compound & symmetry & method & bulk modulus [GPa] & experiment \\
\hline
hexagonal MnAs & - & r2SCAN meta-GGA & 70 & bulk modulus 28.8 GPa (single crystal, Reuss value from compliances measured by Dörfler and Bärner) \\
LaZn$_2$InAl & I-4m2 & r2SCAN meta-GGA & 75 & - \\